Simulation summary

RPBE predicts that copper stannate [R32] (remark: doubtful: the run may have ended in a false, metastable or unconverged electronic or spin state) has a net magnetization of 0.00 μB per atom.
rev-vdW-DF2 gives PtSiCSn [P3m1] (+1.5% biaxial strain parallel to (0001)) a near-Fermi-level density of states (DOS, window half-width ≈ 0.2 eV) of 0.349 states/eV per atom, a strain energy Es of 3.814 meV atom⁻¹ and a mean in-plane normal stress in the tension-positive convention of 2.331 GPa.
RPBE gives CaF2-type platinum dialuminide a lowest ω_opt(Γ) (< 0 if imaginary) of 221.3 cm^-1.
PBE predicts that CdZnTe2 [R3m] (-3.6% biaxial strain parallel to (0001)) has a lattice strain Δd/d0 of the (0001) planes of 2.483 %.
PBE+D3(BJ) gives CrVS4 [P-6m2] (+0.75% biaxial strain parallel to (0001)) a near-Fermi-level density of states (DOS, window half-width ≈ 0.2 eV) of 0.352 states/eV per atom, a spin polarization around the Fermi energy of -26.37 %, a maximum atom-resolved spin moment of 0.595 Bohr magnetons, a strain energy Es of 1.020 meV atom⁻¹ and a mean in-plane normal stress in the tension-positive convention of 1.692 GPa.
BLYP predicts that ZrO2 [P42/nmc] (at 8 GPa) has a lowest ω_opt(Γ) (< 0 if imaginary) of 100.5 cm^-1.
PBEsol gives Hf4Co7Ge6 [Im-3m] (shear strain of +1.5% between the [110] and [001] directions) an avg. NN distance rNN of 2.468 Å, a shortest Ge–X distance (X in the first shell) of 2.383 Å and a maximum distance from Ge to its first-shell neighbors of 2.457 Å.
PET-OMat-S (machine-learned potential) predicts that GdTl3 [Pm-3m] has an aggregate compressional wave velocity VP of 2.549 km s⁻¹, a transverse sound velocity vt of the polycrystalline aggregate of 1.380 km s⁻¹ and a Debye characteristic temperature from elastic data of 151.2 K.
PET-OMat-S (machine-learned potential) predicts that Ge3Si3N8 [P-6] (-2% uniaxial strain along [0001]) has a strain energy Es of 6.179 meV atom⁻¹ and an applied uniaxial stress (σ > 0 for tension) of -8.641 GPa.
PBE gives cupric oxide [P42/mmc] a near-Fermi-level density of states (DOS, window half-width ≈ 0.2 eV) of 0.555 states/eV per atom and an average Fermi velocity of 2.986 10⁵ m/s.
vdW-DF predicts that AgF [I4/mmm] has a near-Fermi-level density of states (DOS, window half-width ≈ 0.2 eV) of 0.260 states/eV per atom and an average Fermi velocity of 2.135 10⁵ m/s.
r2SCAN gives SrMnNO2 [P4/mmm] a near-Fermi-level density of states (DOS, window half-width ≈ 0.2 eV) of 0.176 states/eV per atom, a spin polarization around the Fermi energy of 99.95 % and a maximum atom-resolved spin moment of 2.876 Bohr magnetons.
MACE-MPA-0 (machine-learned potential) gives SnSi3C4 [P-43m] (-1.6% uniaxial strain along [111]) a strain energy Es of 3.296 meV atom⁻¹ and an applied uniaxial stress (σ > 0 for tension) of -5.598 GPa.
revPBE gives PdNiSi [P63/mmc] a computed energy gap of 0.00 eV.
PBEsol predicts that K3W4O12 [Im-3m] (uniaxial [001] strain of -2%) has a near-Fermi-level density of states (DOS, window half-width ≈ 0.4 eV) of 0.170 states/eV per atom, a strain energy Es of 8.245 meV atom⁻¹ and an applied uniaxial stress (σ > 0 for tension) of -11.10 GPa.
r2SCAN predicts that Pd2InP [Pmn21] has an average volume per atom of 16.9 Å³ per atom.
PET-OMAD-S (machine-learned potential) predicts that RuCuAl [I4mm] has an average volume per atom of 12.8 Å³ per atom.
PBEsol predicts that chalcopyrite copper indium diselenide (-1.5% biaxial strain parallel to (001)) (remark: without LO-TO splitting) has an ω_max(Γ) of 216 cm^-1. In the lab, unstrained CuInSe2 (I-42d) shows a highest zone-centre phonon of 212 cm⁻¹ (unpolarised far-infrared reflectivity).
MACE-MPA-0+D3(BJ) (machine-learned potential) predicts that Sc2InGaS6 [P-3m1] has a formation energy from the elements of -1.15 eV/atom.
PBE gives Co2Ni11In9 [C2/m] a length of lattice vector a of 10.53 Å, a b-axis lattice constant of 8.420 Å, a c of 9.078 Å and a cell angle beta (conventional cell) of 125.2 °.
PBE predicts that NbW2Mo [Pm] (remark: without LO-TO splitting) has an ω_max(Γ) of 250 cm^-1.
PBEsol gives BiPbP12 [P-1] a near-Fermi-level density of states (DOS, window half-width ≈ 0.4 eV) of 0.368 states/eV per atom.
PBE gives SrMg2Sb2 [P-3m1] an average volume per atom of 30.8 Å³ per atom. In the lab, it shows a volume of 29.96 Å³/atom (diffraction).
PBEsol predicts that Hg2Nb2O7 [Fd-3m] (-0.5% biaxial strain parallel to (001)) has a lowest ω_opt(Γ) (< 0 if imaginary) of -100.5 cm^-1.